Simulation summary

## ordered InSb₀.₂₅As₀.₇₅ [P4̄3m, no. 215]
CHGNet 0.3.0 (machine-learned potential) results
volume: 31.1 A^3/atom

## L12 Ni₃Pd [Pm3̄m, no. 221], (111) surface, slab thickness = 4.2 Å
PBE results
magnetic moment per atom: 0.63 μB per atom

## Na₂NbO₆Ta [R3, no. 146]
r2SCAN+D3(BJ) results
polycrystalline transverse sound velocity: 2.905 km/s
Debye temperature from elastic constants: 414.4 K

## GdN₃Y₂ [P3̄m1, no. 164], (112̄0) surface, slab thickness = 3.4 Å
PBEsol results
valence band maximum below the vacuum level: 2.47 eV

## ZrAl3 [C2/m], Hf substituting for Zr, 1 in 8
PBE results
remark: doubtful: it includes the strain energy of another functional's geometry
ΔE_sub: 0.38 eV

## Al₂As₃Ga₃P₂ [Imm2, no. 44], Fe_Ga (site 2 of 2), 16.7% Fe substitution
PBE results
remark: doubtful: the moment doesn't fit the electron count, so bands are partly filled on this k-mesh
calculated highest occupied to lowest unoccupied eigenvalue gap: 0.000 eV

## ordered Sc₀.₅Al₀.₅N [Cm, no. 8], (010) surface, slab thickness = 10.2 Å
PBEsol results
E_surf: 1.74 J/m^2

## BaO₃Re [Pm3̄m, no. 221], Nb_Re, 12.5% Nb substitution
PBE results
length of lattice vector a: 4.061 Å
mean distance between the dopant and its 6 nearest neighbours: 2.017 Å
relative change in volume per atom: 0.608 %

## Bi₄BrCl₃O₄ [Amm2, no. 38], two-dimensional crystal, layer count 1
PBEsol+D3(BJ) results
valence band maximum below the vacuum level: 7.57 eV

## YTaSi2 [Pmc21], (010) surface, 10.6 Å film
MACE-MPA-0 (machine-learned potential) results
E_surf: 1.59 J/m^2

## CaPbTe₂ [P4/mmm, no. 123], Pb_Ca⁰, 32-atom simulation cell
HSE06 results
remark: doubtful
calculated largest spacing between adjacent energy levels near the Fermi level: 1.587 eV

## delafossite AgInO₂, (112̄0) surface, slab thickness = 8.2 Å
PET-OMat-S (machine-learned potential) results
E_surf: 0.82 J/m^2

## ordered Sn₀.₅Si₂.₅N₄ [Pm, no. 6]
PBEsol results
static dielectric constant κ: 9.6

## Cd₅S₂Se₂Te [I4̄m2, no. 119]
MACE-MPA-0 (machine-learned potential) results
minimum optical phonon frequency ω_min at the Γ point (imaginary modes negative): 31.16 cm-1

## L12 AgPt3 [Pm-3m]
RPBE results
remark: doubtful: it includes the strain energy of another functional's geometry
enthalpy of formation: 0.08 eV/atom

## FeNi, (101)-cut slab, slab thickness ca. 10 Å, Miller indices {111} in the underlying cubic lattice, Al substitution at the outermost Fe positions
PBE results
nearest-neighbor distance averaged over all atoms: 2.493 Å
thickness between the outermost atoms: 8.423 Å
nearest-neighbor distance between a substituted site and the rest of the film: 2.520 Å

## HgMgS₄Zn₂ [P3m1, no. 156], (112̄0) surface, slab thickness = 3.9 Å
PET-OMat-S (machine-learned potential) results
E_surf: 0.26 J/m^2

## GeSi2C2Sn [P3m1]
PBE results
DOS within ~0.4 eV of E_F: 0.117 states/eV per atom

## NbS2Cl2 [C2/m]
LDA results
calculated E_gap: 1.24 eV
measured: band gap = 1.89 eV (single crystal, 298 K, indirect, optical absorption)

## diamond cubic Si [Fd-3m]
LDA results
isotropic shear modulus μ (Hill approximation): 65.81 GPa
isotropic Young's modulus in the Voigt–Reuss–Hill (VRH) scheme: 160.9 GPa
C11: 163.9 GPa
C12: 63.14 GPa
C44: 78.69 GPa
measured: shear modulus = 68.9 GPa, Young's modulus = 160 GPa (300 K, nominal value), C11 = 165.7 GPa (diamond cubic, single crystal, 300 K, picosecond acoustics phonon imaging), C12 = 65.23 GPa (single crystal, 298 K), C44 = 79.6 GPa (diamond, single crystal, pure)

## L12 FeNi₃, (111) surface, slab thickness = 4.1 Å
BLYP results
magnetic moment per atom: 1.19 μB per atom

## MoS₂Te₂W [P3m1, no. 156], Mo_W⁰, vs. pure elements, 24 atoms/cell
SevenNet-0+D3(BJ) (machine-learned potential) results
defect formation energy: -0.27 eV

## β-N₄Sn₃
PET-OMat-S+D3(BJ) (machine-learned potential) results
B_0: 113 GPa
measured: N4Sn3 (γ, spinel, Fd-3m): bulk modulus = 149 GPa (equation of state)

## In5GaAsP2Sb3 [Pm]
PBEsol results
theoretical density: 5.408 g cm⁻³
nearest-neighbor distance averaged over all atoms: 2.606 Å
length of lattice vector a: 7.574 Å
b-axis length: 4.342 Å
cell length c: 10.70 Å
conventional unit cell angle β: 90.08 °